CsCl-type tin(II) telluride, 4 GPa by PET-OMAD-S (machine-learned potential) -> cell volume per atom 25.6 Å^3/atom [experiment: SnTe (Fm-3m) at ambient pressure: volume 31.55 Å³/atom (diffraction)]
CeCu3B2 in P6/mmm by PET-OMat-S (machine-learned potential) -> lowest zone-center optical phonon frequency (negative if imaginary) 125.7 cm^-1
UPS in I4/mmm by N12 -> total magnetic moment per atom 0.62 μB/atom [experiment: UPS (P4/nmm): saturation moment per atom 0.3433 μB (single crystal, 20 K, vibrating-sample magnetometry)]
monoclinic intermetallic Co2Rh3NiAl6 in Pm, #6 by PBEsol+DMFT -> largest long-lived d-shell local moment in the paramagnetic state 0.260 μB, largest instantaneous d-electron local moment 1.350 μB, effective mass enhancement 1.301
AsO2 in Pmna, at 4.5 GPa by r²SCAN+D3(BJ) -> cell parameter a 5.947 Å, length of lattice vector b 4.853 Å, unit cell dimension c 5.072 Å, density ρ 4.851 g/cm^3, mean NN distance 1.776 Å, shortest As–neighbor distance in the first coordination shell 1.770 Å
chalcopyrite silver indium telluride, ε_biax = +0.5% in the (100) plane by HSE06 -> calculated energy band gap 0.98 eV [experiment: unstrained AgInTe2 (I-42d): band gap 1.03 eV]
wurtzite BeO in P63mc, -3.6% uniaxial strain along [1-100] by r2SCAN -> hole effective mass (harmonic mean over directions) 1.084 m₀, strain-induced change in total energy 12.21 meV/atom, uniaxial tensile stress (negative in compression) -15.43 GPa
rhombohedral Si4CSn3 in R3m, #160 by TPSS (remark: doubtful: it includes the strain energy of another functional's geometry) -> E_form 0.58 eV atom⁻¹
rhombohedral Pb2CdSn2S5 (lead cadmium tin sulfide) in R-3m, #166 by mBEEF -> calculated smallest direct gap 0.651 eV
Ca2Ir3Pb in R-3m by HSE06 (remark: doubtful: it includes the strain energy of another functional's geometry) -> E_form -0.31 eV atom⁻¹
Sc2O3 in P63mc, at 12 GPa by B1WC -> strong-absorption onset (α = 10 μm⁻¹) 3.668 eV, power reflection coefficient at 589 nm 14.97 %, RI at 589 nm 2.263, imaginary refractive index (589 nm) 0.000, RI at 193 nm 2.843, imaginary refractive index (193 nm) 0.618 [experiment: Sc2O3 (Ia-3) at ambient pressure: refractive index 1.994 (at 589 nm)]
orthorhombic Mn2Ru2PdPt5Ni6 in Fmm2, #42 by PET-OMat-S (machine-learned potential) -> bulk modulus B 175 GPa
hexagonal intermetallic Co3Ru in P-6m2, #187 by PBEsol -> density of states N(E) averaged over approximately EF ± 0.2 eV 1.032 states/eV per atom, ⟨vF⟩ 3.348 10⁵ m/s, DOS spin polarization near EF -19.53 %, maximum spin magnetic moment on a single atom 1.609 μB, orbital moment of the most magnetic element 0.065 μB
RbTaI6 in R-3m by PBEsol (remark: doubtful: it relaxed to a cell whose proportions differ from the given one's by over 8%) -> E_form -0.92 eV atom⁻¹
monoclinic Pt3TeSe3S2 in Cm, #8, ε_biax = -3% in the (010) plane by r2SCAN -> calculated energy band gap 0.00 eV
BaCd2P2 in P-3m1, -1.5% biaxial strain in the (11-20) plane by PET-OMAD-S (machine-learned potential) (remark: without LO-TO splitting) -> highest Γ-point phonon frequency 268 cm^-1 [experiment: unstrained BaCd2P2 (P-3m1): highest zone-centre phonon 262 cm⁻¹ (powder, Raman)]